r2SCAN+rVV10 run on Cd2AsBr (I-42d) finished: lattice thermal conductivity along a at 300 K by the Boltzmann equation in r2SCAN = 0.68 W/(m K), lattice thermal conductivity along b at 300 K by the Boltzmann equation in r2SCAN = 0.68 W/(m K), lattice thermal conductivity along c at 300 K by the Boltzmann equation in r2SCAN = 0.71 W/(m K), free path beyond which half of the heat is carried at 300 K by the Boltzmann equation in r2SCAN = 15.3 nm, mean lattice thermal conductivity with one isotope of each element at 300 K by the Boltzmann equation in r2SCAN = 0.69 W/(m K), share of the heat-carrying phonons' scattering that is by four-phonon collisions at 300 K by the Boltzmann equation in r2SCAN = 40.0 %
r2SCAN run on BiGeSbO₆ (P312) finished: lattice thermal conductivity along a at 300 K by the Boltzmann equation in r2SCAN = 6.99 W/(m K), lattice thermal conductivity along b at 300 K by the Boltzmann equation in r2SCAN = 6.99 W/(m K), lattice thermal conductivity along c at 300 K by the Boltzmann equation in r2SCAN = 4.83 W/(m K), free path beyond which half of the heat is carried at 300 K by the Boltzmann equation in r2SCAN = 18.0 nm, mean lattice thermal conductivity with one isotope of each element at 300 K by the Boltzmann equation in r2SCAN = 6.31 W/(m K), share of the heat-carrying phonons' scattering that is by four-phonon collisions at 300 K by the Boltzmann equation in r2SCAN = 9.8 %
r2SCAN run on AlInSb₂ (I-42d) finished: lattice thermal conductivity along a at 300 K by the Boltzmann equation in r2SCAN = 15.91 W/(m K), lattice thermal conductivity along b at 300 K by the Boltzmann equation in r2SCAN = 15.91 W/(m K), lattice thermal conductivity along c at 300 K by the Boltzmann equation in r2SCAN = 14.31 W/(m K), free path beyond which half of the heat is carried at 300 K by the Boltzmann equation in r2SCAN = 643.5 nm, mean lattice thermal conductivity with one isotope of each element at 300 K by the Boltzmann equation in r2SCAN = 15.47 W/(m K), share of the heat-carrying phonons' scattering that is by four-phonon collisions at 300 K by the Boltzmann equation in r2SCAN = 13.3 %
r2SCAN run on calcium monophosphide (P-62m) finished: lattice thermal conductivity along a at 300 K by the Boltzmann equation in r2SCAN = 8.36 W/(m K), lattice thermal conductivity along b at 300 K by the Boltzmann equation in r2SCAN = 8.36 W/(m K), lattice thermal conductivity along c at 300 K by the Boltzmann equation in r2SCAN = 8.98 W/(m K), free path beyond which half of the heat is carried at 300 K by the Boltzmann equation in r2SCAN = 27.3 nm, mean lattice thermal conductivity with one isotope of each element at 300 K by the Boltzmann equation in r2SCAN = 8.73 W/(m K), share of the heat-carrying phonons' scattering that is by four-phonon collisions at 300 K by the Boltzmann equation in r2SCAN = 7.0 %
r2SCAN+rVV10 run on Ga₅As₃Se₃ (Pmm2) finished: lattice thermal conductivity along a at 300 K by the Boltzmann equation in r2SCAN = 14.80 W/(m K), lattice thermal conductivity along b at 300 K by the Boltzmann equation in r2SCAN = 6.37 W/(m K), lattice thermal conductivity along c at 300 K by the Boltzmann equation in r2SCAN = 8.81 W/(m K), free path beyond which half of the heat is carried at 300 K by the Boltzmann equation in r2SCAN = 92.9 nm, mean lattice thermal conductivity with one isotope of each element at 300 K by the Boltzmann equation in r2SCAN = 10.32 W/(m K), share of the heat-carrying phonons' scattering that is by four-phonon collisions at 300 K by the Boltzmann equation in r2SCAN = 13.5 %
r2SCAN+rVV10 run on chalcopyrite zinc silicon diarsenide finished: lattice thermal conductivity along a at 300 K by the Boltzmann equation in r2SCAN = 23.60 W/(m K), lattice thermal conductivity along b at 300 K by the Boltzmann equation in r2SCAN = 23.60 W/(m K), lattice thermal conductivity along c at 300 K by the Boltzmann equation in r2SCAN = 21.22 W/(m K), free path beyond which half of the heat is carried at 300 K by the Boltzmann equation in r2SCAN = 265.9 nm, mean lattice thermal conductivity with one isotope of each element at 300 K by the Boltzmann equation in r2SCAN = 23.75 W/(m K), share of the heat-carrying phonons' scattering that is by four-phonon collisions at 300 K by the Boltzmann equation in r2SCAN = 10.1 %; vs measured: thermal conductivity = 14 W/(m K) (300 K), thermal conductivity = 14 W/(m K) (298 K)
r2SCAN run on lithium tetrathiophosphate (I-42m) finished: lattice thermal conductivity along a at 300 K by the Boltzmann equation in r2SCAN = 6.00 W/(m K), lattice thermal conductivity along b at 300 K by the Boltzmann equation in r2SCAN = 6.00 W/(m K), lattice thermal conductivity along c at 300 K by the Boltzmann equation in r2SCAN = 5.50 W/(m K), free path beyond which half of the heat is carried at 300 K by the Boltzmann equation in r2SCAN = 28.1 nm, mean lattice thermal conductivity with one isotope of each element at 300 K by the Boltzmann equation in r2SCAN = 5.89 W/(m K), share of the heat-carrying phonons' scattering that is by four-phonon collisions at 300 K by the Boltzmann equation in r2SCAN = 14.8 %
r2SCAN+rVV10 run on Ti₂MnS₆ (P-3m1) (remark: without scattering by spins) finished: lattice thermal conductivity along a at 300 K by the Boltzmann equation in r2SCAN = 20.76 W/(m K), lattice thermal conductivity along b at 300 K by the Boltzmann equation in r2SCAN = 20.76 W/(m K), lattice thermal conductivity along c at 300 K by the Boltzmann equation in r2SCAN = 1.47 W/(m K), mean lattice thermal conductivity with one isotope of each element at 300 K by the Boltzmann equation in r2SCAN = 14.47 W/(m K), lattice thermal conductivity in its best direction at 300 K by the Boltzmann equation in r2SCAN = 20.76 W/(m K)